Crystal; Symmetry; Functional; Remark; Formation energy [eV/atom]; experiment
M'-YTaO4; P2/c; SCAN; doubtful: it includes the strain energy of another functional's geometry; -3.61; formation enthalpy -2067 kJ/mol (M' monoclinic, powder, 298 K, oxide melt solution calorimetry with literature oxide enthalpies)